DFT results

Q: What does PBEsol give for a film, in (001) orientation, of AlGa₂Au₃ (t_film ≈ 10 Å, surface ∥ parent {001}_tet, Cu replacing the outermost Au)?
A: The work function is 4.05 eV.

Q: What does r2SCAN+SOC give for AlMoWTi(110) surface in F-43m, no. 216 (6.6-Å-thick slab)?
A: The work function is 4.56 eV.

Task: estimate the HSE06 result for SnTaTi₂ in P4/mmm, no. 123.
Answer: density of states within about 0.2 eV of the Fermi level 0.434 states/eV per atom and mean Fermi velocity 5.376 10⁵ m/s

Q: What does r2SCAN+D3(BJ) give for S substituting for Se in skippenite (Bi2Se2Te) in R-3m (1 in 14)?
A: The substitution energy is -0.01 eV.

Q: What does r2SCAN+rVV10 give for a freestanding sheet of Pt₂MnSe₆?
A: The largest spin moment on one atom is 3.348 μB.

Q: What does HSE06 give for a neutral Al vacancy in Ga2Al2PAs3 in Fmm2 (40-atom cell, from the pure elements) (remark: doubtful: it includes the strain energy of another functional's geometry)?
A: The defect formation energy is 5.29 eV.

Task: estimate the r2SCAN result for a neutral Pd vacancy (VPd) in Zn₇Pd₂Zr₃ in C2/m, no. 12 (36 atoms per supercell).
Answer: mean outward shift of the defect site's first shell of neighbours -0.115 Å and largest shift of a host atom 0.157 Å

Q: What does PET-MAD-S 1.6 (machine-learned potential) give for a N-for-C substitution (NC) (site 6 of 6) in GeSi₃C₃Sn in P1, no. 1 (substitution level 1/12)?
A: The substitution energy is -0.38 eV.

Task: estimate the r2SCAN result for Zn₂CoMn(100) surface in I4/mmm, no. 139 (7.3-Å-thick slab).
Answer: surface energy 1.66 J/m2

Q: What does PBEsol give for a Ta-for-Hf substitution (TaHf) in HfY₂N₃ in P-3m1, no. 164 (substitution level 1/4)?
A: The substitution energy is 1.65 eV.

Q: What does r2SCAN give for Ga substituting for Si (site 2 of 3) in Sn3Si5Ge8 in I-4 (1 in 10)?
A: The lattice constant a is 5.750 Å, the lattice constant c is 23.13 Å, the mean distance from the doped site to its 4 nearest neighbours is 2.455 Å and the change in volume per atom is 0.522 %.

Q: What does PBEsol give for a neutral S vacancy in AgAlGeS4 in I-4 (35-atom cell, from the pure elements)?
A: The defect formation energy is 2.14 eV.

Q: What does r2SCAN give for the (10-11) surface plane of zirconium dibromide (ZrBr₂) in R-3, no. 148 (14.5-Å-thick slab)?
A: The electron affinity is 4.39 eV.

Task: estimate the PBEsol+DMFT result for PtFeMnTi(110) surface in F-43m, no. 216 (6.4-Å-thick slab).
Answer: largest lasting moment of a d shell in the paramagnet 3.825 μB and largest instantaneous moment of a d shell 3.930 μB

Task: estimate the r2SCAN result for a neutral Nb vacancy in NbVP in P31m (27-atom cell).
Answer: mean outward shift of the defect site's first shell of neighbours -0.033 Å and largest shift of a host atom 0.062 Å

Task: estimate the r2SCAN result for a neutral Ti antisite on the Rh site (TiRh) in Al₂RhIrFe₂Ti₂ in P-4m2, no. 115 (32 atoms per supercell) (remark: doubtful).
Answer: mean outward shift of the defect site's first shell of neighbours 0.036 Å and largest shift of a host atom 0.049 Å

Task: estimate the r2SCAN result for ordered Hf₀.₈₇₅Ti₀.₁₂₅C in R-3m, no. 166.
Answer: density of states within about 0.4 eV of the Fermi level 0.129 states/eV per atom

Task: estimate the r2SCAN result for In5Te2Se2S in R3m.
Answer: density of states within about 0.2 eV of the Fermi level 0.347 states/eV per atom, shear modulus (Hill average) 12.72 GPa, Young's modulus (Hill average) 34.34 GPa, elastic constant C11 71.45 GPa, elastic constant C12 38.48 GPa and elastic constant C13 30.81 GPa

Task: estimate the r2SCAN result for Ga₃PtLa(100) surface in I4mm, no. 107 (8.7-Å-thick slab).
Answer: mean distance to the nearest neighbour 2.649 Å, distance between the film's outermost nuclei 6.878 Å and shortest distance between two atoms 2.482 Å

Task: estimate the PET-OMat-S (machine-learned potential) result for a Pt-for-Ir substitution (PtIr) (next to 8 Ir and 4 Ni) in Ni₄Ir₃ in I4/mmm, no. 139 (substitution level 1/15).
Answer: substitution energy 0.11 eV

Q: What does r2SCAN+rVV10 give for BiCu₃Ba₂O₆(101) surface in P4/mmm, no. 123 (7.3-Å-thick slab)?
A: The work function is 3.23 eV.

Task: estimate the HISS result for BaSr4Ca8 in C2/m.
Answer: density of states within about 0.4 eV of the Fermi level 0.902 states/eV per atom

Q: What does M08-SO give for Bi substituting for Mg in wolframite-type MgWO4 in P2/c (1 in 4) (remark: doubtful)?
A: The computed widest gap near the Fermi level is 3.420 eV.
Experimentally, MgWO4 (P2/c) has an optical gap of 4.17 eV (at an unstated temperature, by ultraviolet–visible spectroscopy, on a sample made by solid-state reaction).

Q: What does r2SCAN give for a neutral Zr vacancy (VZr) (site 1 of 2) in InZr₄C₂Se in P-6m2, no. 187 (32 atoms per supercell)?
A: The density of states within about 0.4 eV of the Fermi level is 0.301 states/eV per atom.

Q: What does MACE-MPA-0 (machine-learned potential) give for a neutral Br vacancy (VBr) in CdK₄Br₆ in R-3c, no. 167 (relative to the pure elements, supercell of 44 atoms)?
A: The defect formation energy is 2.19 eV.

Q: What does r2SCAN give for a Zr-for-Sc substitution (ZrSc) (site 1 of 3) in MnSc₃S₆ in R3, no. 146 (substitution level 1/9)?
A: The density of states within about 0.4 eV of the Fermi level is 0.228 states/eV per atom, the spin polarisation near the Fermi level is 98.43 %, the net spin moment of the cell is 13 μB and the largest spin moment on one atom is 4.287 μB.

Q: What does HSE06+D3 give for ZrHf₂S₅Te in P1, no. 1 (remark: doubtful)?
A: The mean electron mass is 0.58 m_e.

Task: estimate the HISS result for CaLiAs(001) surface in Pnma, no. 62 (11.8-Å-thick slab).
Answer: ionization energy 3.03 eV

Task: estimate the HISS result for the (11-20) surface plane of potassium tantalate (KTaO₃) in R-3, no. 148 (10.9-Å-thick slab).
Answer: computed band gap 6.81 eV
Measurements on bulk KTaO3 (Pm-3m) find a band gap of 3.5 eV (powder, diffuse reflectance).

Task: estimate the HSE06 result for Zn₃Sr₂BaO₆ in C2, no. 5.
Answer: volume 15.8 Å³/atom

Task: estimate the PBEsol result for CaLa2Pd2 in P4/mbm.
Answer: elastic constant C33 87.12 GPa, elastic constant C44 20.03 GPa, Poisson's ratio (Hill average) 0.385, longitudinal speed of sound in a polycrystal 3.412 km/s, transverse speed of sound in a polycrystal 1.475 km/s and elastic Debye temperature 167.7 K

Task: estimate the r2SCAN result for BiTiHf(010) surface in Pnma, no. 62 (7.6-Å-thick slab).
Answer: work function 3.69 eV